Calculated properties

r2SCAN+D4 run on HgGa2Se3 [P21/m], neutral Se vacancy, Se-rich finished: formation energy = 1.34 eV
r2SCANh run on Cu16MgZn7Ge8S32 [P-42m, #111] finished: enthalpy of formation = -0.62 eV atom⁻¹
r2SCAN+U run on PbVTeO6 [P-31c, #163] finished: bulk modulus B0 = 105 GPa
DFT-r2SCAN run on Sr2CaRh [Cmcm] finished: elongation of the equilibrium crystal habit = 1.42, Wulff shape flatness = 1.2, Wulff area ratio A_{hkl}/A_total for the dominant form = 28.3 %, weighted surface energy of the Wulff shape = 0.44 J/m2, formation energy of a 5 nm nanoparticle = -0.078 eV atom⁻¹, sphericity (Wulff construction) = 0.92
DFT-PBEsol run on Zr3Ga3C5 [P63/mmc, #194] finished: total magnetic moment per atom = 0.00 μ_B/atom
DFT-r2SCAN run on (110) protactinium dicarbide surface [I4/mmm, #139] finished: surface energy per unit area = 1.25 J/m2
DFT-r2SCAN run on Sn7GeO16 [Immm, #71] finished: mass per unit volume = 6.82 g/cm³, E_hull (compound itself excluded from the hull) = 19 meV atom⁻¹, cohesive energy per atom = 4.81 eV atom⁻¹
rev-vdW-DF2 run on DySbTe3 [P2/m, #10] (remark: 4f moments left out) finished: total magnetic moment per atom = 0.00 μ_B/atom
r2SCAN+rVV10 run on LiSnSbSe3 [P3m1] finished: bulk modulus B0 = 44 GPa
DFT-r2SCAN run on (0001) Li3AgZn surface [R3m, #160] finished: non-dissociative NH3 adsorption energy with the r2SCAN functional = -0.71 eV
DFT-r2SCAN run on CaHfSb2 [R-3m, #166] finished: shear modulus G = 36 GPa, E-modulus = 90 GPa
DFT-r2SCAN run on Ba8SrAu4RuO16 [Cm, #8] (remark: the magnetic order is undecided) finished: largest atomic magnetic moment = 1.26 μB, μ0M = 0.04 T
DFT-r2SCAN run on gersdorffite (nickel arsenic sulfide) [P213, #198], (100) facet finished: meta-GGA (r2SCAN) adsorption energy for *H = 0.021 eV, r²SCAN adsorption energy of CO = -0.72 eV, r²SCAN adsorption energy difference ΔE_H − ΔE_CO = 0.74 eV
r2SCAN+rVV10 run on Hg7In32CrSe24 [P1] (remark: the magnetic order is undecided) finished: total magnetic moment per atom = 0.05 μ_B/atom
DFT-HSE06 run on Na6U2Mo4O21 [P-1, #2] finished: computed direct gap Eg^dir = 4.09 eV
DFT-r2SCAN run on (210) TaRhSi surface [Pnma, #62] finished: WF = 4.66 eV
DFT-r2SCAN run on Ba3Pd4P4 [Pmmm, #47] finished: total magnetic moment per atom = 0.00 μ_B/atom
DFT-r2SCAN run on Mg7CrO2(O2)7 [P1] finished: mass per unit volume = 3.50 g/cm³, E_hull (compound itself excluded from the hull) = 231 meV atom⁻¹, cohesive energy per atom = 4.37 eV atom⁻¹
DFT-HSE06 run on Zr2N [P42/mnm, #136] finished: computed Eg = 0.00 eV
r2SCAN+rVV10 run on Y3Cu3Sb4 [I-43d] finished: bulk modulus B0 = 86 GPa
r2SCAN+rVV10 run on Co2PtTe6 [P-31m, #162] finished: V/N = 23.3 Å³ per atom
the study of doping limits (r2SCAN, against HSE06's band edges) run on Ba2ZnO3 [C2/c, #15] finished: n-type dopability limit below the conduction-band minimum (CBM) = 0.92 eV, p-type doping limit above the VBM = 0.47 eV
DFT-HSE06 run on Gd12Nb3PO28 [C2/m] finished: computed fundamental gap including spin–orbit effects = 4.16 eV
DFT-r2SCAN run on (001) ditungsten boride surface [I4/mcm, #140] finished: WF = 5.01 eV
r2SCAN+rVV10 run on In16As15P [I-43m, #217] finished: shear modulus G = 29 GPa, E-modulus = 75 GPa
r2SCAN+U run on calcium manganite [Pnma, #62] finished: bulk modulus B0 = 194 GPa; vs measured: bulk modulus = 195 GPa (orthorhombic perovskite, 300 K, synchrotron powder XRD in diamond anvil cell)
r2SCAN+rVV10 run on ottemannite Sn2S3 [Pnma], (001) surface finished: surface energy per unit area = 0.22 J/m2
DFT-r2SCAN run on (10-11) MoNi15Si24 surface [P3m1, #156], ISPIN = 1 finished: surface energy per unit area = 1.66 J/m2
r2SCAN+D4 run on (010) silicon monoselenide surface [Cmc21, #36] finished: ionization potential (IP) = 4.91 eV
r2SCAN+rVV10 run on RuPS [P21/c, #14] finished: bulk modulus B0 = 190 GPa
DFT-r2SCAN run on Bi12NiO20 [I23, #197] finished: enthalpy of formation = -1.23 eV atom⁻¹
r2SCAN+rVV10 run on Sc3ZrO6 [P21/m] finished: V/N = 11.0 Å³ per atom